Computed values

With DFT-PBEsol, we obtain for Ni-site Pt (site 1 of 2) in BaHfNi4Al6 in P6/mmm, no. 191 (1 in 12) a density of states within about 0.4 eV of the Fermi level of 0.581 states/eV per atom.

Calculations on a neutral Se vacancy in WSeTe in P-3m1, no. 164 (24-atom cell, from the pure elements) with PET-MAD-S 1.6 (machine-learned potential) (remark: doubtful: it includes the strain energy of another functional's geometry) yield a formation energy of 3.51 eV.

Calculations on NaH3SO5 in Cc, no. 9 with DFT-PBEsol yield a volume of 10.8 Å³ per atom. Measurements on it find a volume of 10.83 Å³/atom (diffraction).

Calculations on Hg-site In in CdHgTe2 in R3m, no. 160 (1 in 7) with DFT (LDA) (remark: doubtful: it includes the strain energy of another functional's geometry) yield a substitution energy of 0.07 eV.

Calculations on Ge2CSi5 in Pm, no. 6 with DFT-r2SCAN (remark: doubtful: it includes the strain energy of another functional's geometry) yield an energy of mixing from Ge3Si5 and C3Si5 in the Amm2 structure of 194.3 meV/atom.

With AM05, we obtain for a W2MoSi6(001) slab in C222, no. 21 (19.8 Å film) a work function of 4.18 eV.

Calculations on Mn-site Ga in rhodochrosite (MnCO3) (1 in 8) with DFT (LDA) yield a net spin moment of the cell of 4 μB and a largest spin moment on one atom of 4.750 μB.

Calculations on a neutral N vacancy in In2GaAlN4 in I-4, no. 82 (32-atom cell, from the pure elements) with DFT (LDA) (remark: doubtful: it includes the strain energy of another functional's geometry) yield a formation energy of 3.15 eV.

Calculations on LiBaPdH3 in P6_3/mmc, no. 194 with DFT-PBE yield a volume of 15.0 Å³ per atom.

Calculations on Ti3Mo3Al2C4 in P3m1, no. 156 with DFT-PBE yield a density of states within about 0.4 eV of the Fermi level of 0.428 states/eV per atom.

With PBE0@PBE, we obtain for a SnSiC2(11-20) slab in P6_3mc, no. 186 (5.0 Å film) (remark: doubtful: the step to a band edge, which was taken from another method's bands, may not hold here) an electron affinity of 4.07 eV.

With PET-MAD-S 1.6 (machine-learned potential), we obtain for a neutral Cu vacancy (4-fold site) in hexagonal CuS (36-atom cell, Cu-rich) a formation energy of 1.01 eV.

With SevenNet-0 (machine-learned potential), we obtain for Li4CuAgAu2O4 in Fmm2 a formation energy of -1.06 eV per atom.

With DFT-r2SCAN, we obtain for a neutral Se vacancy (site 7 of 7) in a sheet of Sn4SSe7 (36-atom cell) a calculated widest gap near the Fermi level of 1.005 eV and a calculated gap between filled and empty levels of 0.000 eV.

Calculations on Nb-site Ti in Nb2CN in R-3m, no. 166 (12.5% Ti) with AM05 yield a density of states within about 0.4 eV of the Fermi level of 0.320 states/eV per atom.

With DFT-PBEsol, we obtain for a neutral Pb vacancy (next to 6 S) in Pb2SnS2Se in P3m1, no. 156 (under +1% of biaxial strain in the (0001) plane, 24-atom cell) a calculated widest gap near the Fermi level of 0.339 eV and a calculated gap between filled and empty levels of 0.339 eV.

With DFT-PBE, we obtain for RbZnBr3 in P63/mmc a mean electron effective mass of 0.33 electron masses.

Calculations on Ba2TiSnO6 in Fm-3m, no. 225 with DFT-r2SCAN (remark: doubtful) yield a hole mass (harmonic mean over directions) of 1.087 m_e.

Calculations on Mg-site Li (next to 1 Ge and 3 Si) in Mg4SiGe in R-3m, no. 166 (under +1.6% of biaxial strain in the (0001) plane ({111} on the underlying cubic axes), 25% Li) with DFT-PBE yield a lattice constant a of 4.590 Å, a lattice constant c of 21.74 Å, a mean distance from the doped site to its 4 nearest neighbours of 2.785 Å and a change in volume per atom of -1.003 %.

Calculations on Ge2SiC in P3m1 with GFN1-xTB (tight binding) yield a density of states within about 0.4 eV of the Fermi level of 0.121 states/eV per atom.

Calculations on a (110)-cut slab of AuPt (about 8 Å thick, with Ti for the outermost Au) with DFT-PBE yield a density of states within about 0.2 eV of the Fermi level of 0.857 states/eV per atom.

Calculations on an isolated sheet of HfZrSe2Te2 in P2/m, no. 10 (2 layers) with r2SCAN+D3(BJ) yield a density of states within about 0.2 eV of the Fermi level of 0.093 states/eV per atom.

Calculations on Ge-site Ga in Co3NiGeSi3 in R3, no. 146 (1 in 4) with r2SCAN+SOC (remark: doubtful: it includes the strain energy of another functional's geometry) yield a substitution energy of -0.72 eV.

Calculations on Fe-site Ni (12-fold site) in Fe2As in P4/nmm, no. 129 (1 in 16) with DFT-r2SCAN yield a lattice constant a of 3.784 Å, a lattice constant c of 5.809 Å, a mean distance from the doped site to its 12 nearest neighbours of 2.572 Å and a change in volume per atom of -0.920 %.